With SevenNet-0 (machine-learned potential), we obtain for cubic sodium tetraselenoantimonate ((001)-plane biaxial strain: -2.4%) an energy relative to the unstrained cell of 3.203 meV/atom and a mean in-plane stress, positive in tension of -0.811 GPa.
When Nb2SnO6 (C2/c) at ambient pressure is measured, the volume is 12.87 Å³/atom (diffraction). With r2SCAN, we obtain for Nb2SnO6 (#164) (under 6 GPa) a volume of 11.0 Å³ per atom.
With LDA, we obtain for β-lithium orthoarsenate (-1.2% [001] uniaxial strain) a calculated smallest direct gap of 4.222 eV.
Measurements on unstrained HfO2 (phase not stated) find a smallest direct gap of 5.9 eV. Calculations on t-hafnium(IV) oxide ((001)-plane biaxial strain: +0.75%) with PBE yield a calculated smallest direct gap of 4.653 eV.
Calculations on Sc2InAlN4 (#12) (+0.8% [100] uniaxial strain) with PBEsol yield an energy relative to the unstrained cell of 0.777 meV/atom and a uniaxial stress, positive in tension of 2.811 GPa.
With PBE, we obtain for As2SiO5 (#36) (same cell size and shape as Sb2SiO5) a mean distance to the nearest neighbour of 1.732 Å.
With TPSS, we obtain for Li8VO6 (#148) a largest spin moment on one atom of 0.951 μB.
In the lab, CsI (Pm-3m) shows a volume of 47.62 Å³/atom (diffraction). With PBE, we obtain for CsCl-type caesium iodide a volume of 47.6 Å³ per atom.
With r2SCAN, we obtain for CdSc2S4 (Ama2) (remark: doubtful: it includes the strain energy of another functional's geometry) an energy relative to the I-4 order of -48.84 meV/atom.
With PBE+D3, we obtain for In3Ga2AlN6 (Cm) a hole mass (harmonic mean over directions) of 0.286 m_e.
With PET-OMat-S (machine-learned potential), we obtain for Ge5SiN8 (I-4) (+1% biaxial strain in the (001) plane) a volume of 11.4 Å³ per atom.
With LDA, we obtain for PbSi3C4 (R3m) a density of states within about 0.2 eV of the Fermi level of 0.293 states/eV per atom.
Calculations on NaLi2 (#227) (under 2.5 GPa) with PET-OMat-S (machine-learned potential) yield a volume of 22.2 Å³ per atom.
Calculations on ScFe5 (#191) (under 4 GPa) with PBE yield a lattice constant a of 4.782 Å, a lattice constant c of 3.920 Å, a density of 6.935 g/cm³, a mean distance to the nearest neighbour of 2.455 Å, a shortest distance from Fe to its first shell of neighbours of 2.391 Å and a longest distance from Fe to its first shell of neighbours of 2.397 Å.
Experiment gives MgO (Fm-3m) a volume of 9.35 Å³/atom (300 K, diffraction). With MACE-MPA-0 (machine-learned potential), we obtain for B1 magnesium monoxide a volume of 9.6 Å³ per atom.
Calculations on Mn3Co2Pt5 (#10) with PBE yield a formation energy of -0.25 eV per atom.
With PBE, we obtain for CaLaAl2O6 (#225) (remark: without LO-TO splitting) a highest zone-center phonon frequency of 755 cm⁻¹.
With LDA, we obtain for a 2D form of Pb2Sn2I7Br (strained +4% along both in-plane axes) (remark: doubtful) an electron affinity of 4.69 eV.
With PET-MAD-S 1.6 (machine-learned potential), we obtain for NbSiC2 (P3m1) a volume of 12.4 Å³ per atom.
Experimentally, SiO2 (P3221) has a volume of 12.54 Å³/atom (diffraction). With CHGNet 0.3.0 (machine-learned potential), we obtain for α-quartz SiO2 (P3221) a volume of 13.8 Å³ per atom.
Calculations on Ti2NbN3 (#164) with SevenNet-0 (machine-learned potential) yield a shear modulus (Hill average) of 101.2 GPa, a Young's modulus (Hill average) of 269.2 GPa, an elastic constant C11 of 408.8 GPa, an elastic constant C12 of 185.7 GPa, an elastic constant C13 of 217.2 GPa and an elastic constant C33 of 321.9 GPa.
Calculations on dipraseodymium trioxide (#164) (+1% strain along the [0001] axis, no transverse cell relaxation) with MS2 yield a net magnetic moment of 0.80 μB per atom.
With r2SCAN+rVV10, we obtain for 1T-platinum(IV) selenide (#164) (remark: doubtful: it relaxed to a cell whose proportions differ from the given one's by over 8%) a lowest optical phonon at the zone centre (negative if imaginary) of 175.6 cm⁻¹.
With PBEsol, we obtain for HfZr2TiO8 (#10) ((001)-plane biaxial strain: +2%, cell clamped out of plane) an energy relative to the unstrained cell of 14.94 meV/atom and a mean in-plane stress, positive in tension of 9.536 GPa.